First-principles data

With r2SCAN meta-GGA, we obtain for Lu4Ni3Si3I (P-6m2) a volume per atom of 19.4 Å^3/atom.

With r2SCAN meta-GGA, we obtain for LiCuAl₂S₄ (Pmn2₁) a volume per atom of 19.0 Å^3/atom.

Calculations on Ta₂PtAl₃ (P6₃/mmc) with r2SCAN meta-GGA yield a volume per atom of 15.4 Å^3/atom.

With r2SCAN meta-GGA, we obtain for CuZr₈N₈S₅ (P2/m) a volume per atom of 14.9 Å^3/atom.

With r2SCAN meta-GGA, we obtain for BaTiP2 (P4/nmm) a volume per atom of 25.6 Å^3/atom.

With r2SCAN meta-GGA, we obtain for SrMg2AlN3 (Pbca) a volume per atom of 13.1 Å^3/atom.

Calculations on La2Nb2C3 (P21/m) with r2SCAN meta-GGA yield a volume per atom of 18.6 Å^3/atom.

With r2SCAN meta-GGA, we obtain for CuNO₃ (R-3c) a volume per atom of 9.9 Å^3/atom.

Calculations on KSc₂B₂O₂ (R-3m) with r2SCAN+rVV10 yield a volume per atom of 12.0 Å^3/atom.

Calculations on TiTa6MoP8 (Cmm2) with DFT (PBEsol) yield a volume per atom of 15.2 Å^3/atom.

Calculations on Pb12Ti11TcO36 (P4mm) with r2SCAN meta-GGA yield a volume per atom of 12.9 Å^3/atom.

Calculations on Ag₈Ru₈O₂₇ (P-1) with r2SCAN meta-GGA yield a volume per atom of 14.2 Å^3/atom.

With r2SCAN meta-GGA, we obtain for Hf₃N₄ (Pnma) a volume per atom of 11.8 Å^3/atom. Experiment gives Hf3N4 (I-43d) a volume of 10.75 Å³/atom (diffraction).

Calculations on K₃GdI₆ (C2) with r2SCAN+rVV10 yield a volume per atom of 46.6 Å^3/atom.

Calculations on Fe10Pt17Al3 (C2) with r2SCAN meta-GGA yield a volume per atom of 14.2 Å^3/atom.

Calculations on MgAs₂O₆ (P-31m) with r2SCAN+rVV10 yield a volume per atom of 9.9 Å^3/atom.

Calculations on InVO₂F₄ (P-1) with r2SCAN+rVV10 yield a volume per atom of 12.6 Å^3/atom.

Calculations on K₂YTe₃ (P2/m) with r2SCAN meta-GGA yield a volume per atom of 38.5 Å^3/atom.

Calculations on In₂Te₅(I) with r2SCAN+rVV10 yield a volume per atom of 35.1 Å^3/atom. Measurements on In2Te5 (C2/c) find a volume of 35.19 Å³/atom (diffraction).

Calculations on NbPd17Au7Zn11Al12 (P3m1) with r2SCAN meta-GGA yield a volume per atom of 14.7 Å^3/atom.

With r2SCAN+U+rVV10, we obtain for VF₂ (P-3m1) a volume per atom of 12.2 Å^3/atom. Experimentally, VF2 (P42/mnm) has a volume of 12.44 Å³/atom (diffraction).

Calculations on CaMn₂(P₂O₇)₂ (P1) with r2SCAN+U yield a volume per atom of 12.1 Å^3/atom.

With r2SCAN meta-GGA, we obtain for Ta₃WCo₁₂ (Im-3m) a volume per atom of 11.7 Å^3/atom.

With r2SCAN meta-GGA, we obtain for RuIrGa₃ (I4mm) a volume per atom of 13.9 Å^3/atom.